## alpha-Si3N4 in P31c, +5.4% shear strain between [0001] and [1-100]
PBEsol results
calculated Eg^dir: 4.429 eV
experimental value: unstrained Si3N4 (P31c): optical gap 5.6 eV (powder, diffuse reflectance edge)

## B2 CoTi in Pm-3m
LDA results
DOS within ~0.2 eV of EF: 1.278 states/eV per atom
average vF: 3.432 10⁵ m/s
maximum local spin moment: 0.000 μ_B

## TaRu2Al in P4/mmm
LDA results
remark: without LO-TO splitting
highest-frequency Γ mode without LO–TO splitting: 370 cm^-1

## Y6ScGaN8 in P2/m, +1.2% biaxial strain in the (001) plane
PBEsol results
strain energy: 4.452 meV per atom
half-trace of the in-plane stress tensor (compression negative): 4.442 GPa

## Ga2InAsSb2 in P3m1
PBEsol results
E_form: -0.10 eV per atom

## wurtzite LaN in P63mc
PBEsol results
C33: 84.58 GPa
C44: 36.78 GPa
Poisson's ratio from the Hill-averaged bulk and shear moduli: 0.399
longitudinal sound speed in the polycrystalline material: 4.451 km s⁻¹
transverse acoustic velocity vT in polycrystalline form: 1.825 km s⁻¹
elastic-constant Debye temperature TD: 221.8 K
experimental value: LaN (Fm-3m): Debye temperature 300 K (calorimetric)

## RuNbO4 in I-4m2
AM05 results
magnetization M: 0.10 μB per atom

## TaCu in C2/m, uniaxial strain ∥ [100]: -1.5%
ADP (force field) results
remark: doubtful: it relaxed to a cell whose proportions differ from the given one's by over 8%
mean atomic volume: 16.2 Å^3/atom

## InGaZnO4 in R3m, -1.6% biaxial strain in the (0001) plane
HSEsol results
calculated Eg^dir: 2.704 eV
experimental value: unstrained InGaZnO4 (R-3m): band gap 3.27 eV (powder, optical gap)

## TaMo in Cmmm, +2.25% biaxial strain in the (100) plane, other dimensions held
PBE results
remark: without LO-TO splitting
highest-frequency Γ mode without LO–TO splitting: 191 cm^-1

## PbBr2 in Cmce
rev-vdW-DF2 results
mean atomic volume: 36.2 Å^3/atom
experimental value: PbBr2 (Pnma): volume 30.34 Å³/atom (diffraction)

## Li3Ag3Sn2 in Pmm2
r²SCAN results
E_form: -0.24 eV per atom

## Cr2S3 in R-3
LDA results
maximum local spin moment: 2.637 μ_B
experimental value: ordered moment 1.36 μB (β, for Cr, 4.2 K, Cr II site)

## hcp Au, ε_biax = +1% in the (11-20) plane, all other strains zero
optB88-vdW results
strain energy: 2.930 meV per atom
half-trace of the in-plane stress tensor (compression negative): 2.443 GPa

## Ge4SSe7 in C2, ε_biax = +1.5% in the (010) plane, all other strains zero
PBE+D3(BJ) results
remark: doubtful
harmonic average of the effective mass of holes over crystal directions: 0.522 m₀

## Mg3ZnO4 in Cmmm, -1% equibiaxial strain in (001)
MACE-MPA-0 (machine-learned potential) results
lowest Γ-point phonon frequency excluding acoustic modes (imaginary reported as negative): 146.3 cm^-1

## MgZnO2 in Pmma, +1% equibiaxial strain in (100)
PBE+D3(BJ) results
lowest Γ-point phonon frequency excluding acoustic modes (imaginary reported as negative): 74.39 cm^-1
one-third of the trace of the high-frequency dielectric tensor: 3.769

## AgGaSn in I4mm
PET-OMat-S (machine-learned potential) results
C11: 66.38 GPa
C12: 44.28 GPa
C13: 45.71 GPa
C33: 66.09 GPa
C44: -0.16 GPa

## Ge5Si9 in Imm2
PBEsol results
mean atomic volume: 20.9 Å^3/atom

## Cu2GaScO4 in P-3m1
PBEsol results
electron band mass: 0.47 m₀

## MgSnZn2O4 in Cm, uniaxial strain ∥ [001]: +4.5%, transverse dimensions constant
HSE06@PBE results
calculated Eg^dir: 2.883 eV

## Ga4BAs5 in R3m
PET-OMAD-S (machine-learned potential) results
mean atomic volume: 20.8 Å^3/atom

## Mg3ZnCd2S3Se3 in Cm, uniaxial strain ∥ [010]: -3%
HSE06@PBE results
calculated Eg^dir: 2.563 eV

## Hf3TiO8 in P-4m2, in the Hf3ZrO8 lattice
revPBE results
calculated Eg^dir: 2.336 eV

## α-GaN, +3.6% equibiaxial strain in (11-20)
PET-OMat-S (machine-learned potential) results
mean atomic volume: 12.4 Å^3/atom
experimental value: unstrained GaN (P63mc): volume 11.52 Å³/atom (diffraction)

## fcc Cu
SCAN results
mean atomic volume: 11.3 Å^3/atom
experimental value: volume 11.49 Å³/atom (180 K, diffraction)

## δ-WN in P-6m2
PW91+SOC results
DOS within ~0.2 eV of EF: 0.551 states/eV per atom
average vF: 6.388 10⁵ m/s

## LuFe2B2C in I4/mmm
PET-OMat-S (machine-learned potential) results
bulk modulus K: 176 GPa

## AlGaBi2 in P-4m2
PBEsol results
mean atomic volume: 27.0 Å^3/atom

## SnGeSeTe in Pmc21
r2SCAN+rVV10 results
E_form: -0.24 eV per atom

## WMoSe4 in P-6m2, +0.8% equibiaxial strain in (0001)
GFN1-xTB (tight binding) results
remark: doubtful: it relaxed to a cell whose proportions differ from the given one's by over 8%; without LO-TO splitting
highest-frequency Γ mode without LO–TO splitting: 301 cm^-1

## beta′-CuZn
LDA results
DOS within ~0.4 eV of EF: 0.251 states/eV per atom